Computed values

r2SCAN+rVV10, without spin-orbit coupling, over all directions predicts that SnAg2Te2S (space group Cmc2_1) has an average electron effective mass of 0.08 m_0.

PBEsol gives Cu4V3 (space group Fmmm) a magnetic moment per atom of 0.0 μ_B/atom.

PBEsol gives WSn2O5 (space group C2/m) an enthalpy of formation of -1.7 eV atom⁻¹.

r2SCAN+rVV10 predicts that a (010)-oriented surface of CaSr2As4 (space group Fdd2) has a ΔE_ads of nitrogen calculated with this attempt's density functional of 0.72 eV.

r²SCAN predicts that a (111)-oriented surface of VCsN2 (space group Fd-3m) (remark: may be polar) has a surface energy γ of 1.1 J/m².

HSE06 gives IrBa2KO6 (space group P2_1/c) a calculated direct band gap of 1.22 eV.

In experiments on BaAu5 (P6/mmm), the volume is 21.23 Å³/atom (diffraction). r²SCAN predicts that BaAu5 (space group P6/mmm) has an atomic volume of 22 Å³/atom.

r2SCAN+rVV10 gives CuN2H6Br (space group C2/c) (remark: no self-trapped carrier was found) a self-trapping energy of the hole polaron of 0.00 eV.

HSE06 predicts that NaCuSe (space group P4/nmm) has a calculated bandgap energy of 1.2 eV.

r²SCAN predicts that Sr12GeAs3N4 (space group Pm) has a density of 4.40 g/cc, a signed distance to the hull of all other phases (positive above) of 18 meV atom⁻¹, an atomisation energy per atom of 3.64 eV atom⁻¹ and a total density of states (TDOS) at EF of 0.40 per eV per atom.

HSE06 predicts that TeO3 (space group Fd-3m) has a magnetic moment per atom of 0.0 μ_B/atom.

Experiment gives Ta2SrBaO7 (Immm) a volume of 14.35 Å³/atom (diffraction). HSE06 gives Ta2SrBaO7 (space group Immm) an atomic volume of 14 Å³/atom.

r²SCAN predicts that Ga2La2SrO7 (space group I4/mmm) has an atomic volume of 13 Å³/atom.

r2SCAN+rVV10 gives KCsSiAs2 (space group C2/m) a density of 3.62 g/cc, a signed distance to the hull of all other phases (positive above) of 12 meV atom⁻¹ and an atomisation energy per atom of 3.12 eV atom⁻¹.

r2SCAN+rVV10 gives LaTa3W3MoS14 (space group P-6) (no spin) an atomic volume of 21 Å³/atom.

r2SCAN+rVV10 predicts that a (010)-oriented surface of InNHF (space group Pmn2_1) (atoms: as cut) has a VBM depth below vacuum (semi-local functional) of 8.31 eV and a semilocal EA of 6.80 eV.

r²SCAN predicts that La3Si2 (space group R-3) (elements: metals) (remark: another defect is cheaper) has an energy cost of the most favourable interchange of two atoms of different species of 2.50 eV.

r²SCAN predicts that Pb2Nb2Ta7 (space group I4/mmm) has an atomic volume of 20 Å³/atom.

r²SCAN gives RbBa3BiZn2Ge3O14 (space group P21) a magnetic moment per atom of 0.0 μ_B/atom.

r2SCAN+rVV10 gives GeSi4H2I (space group C2/m) a magnetic moment per atom of 0.0 μ_B/atom.

r²SCAN predicts that a (100)-oriented surface of Mo3TiC3 (space group Pmma) has a H2O adsorption energy ΔE_ads in the molecular state from r2SCAN of -0.69 eV.

r²SCAN gives Sn3Pb5La2 (space group Cmmm) a magnetic moment per atom of 0.0 μ_B/atom.

r²SCAN predicts that a (001)-oriented surface of Hf3GeSi5 (space group Cmcm) has a surface energy γ of 1.5 J/m².

r²SCAN gives Th3La2Na (space group P-3m1) (temperature: 500, phases: crystal) a volume of the crystal at 500 K from ab initio molecular dynamics of 35.27 Å³/atom.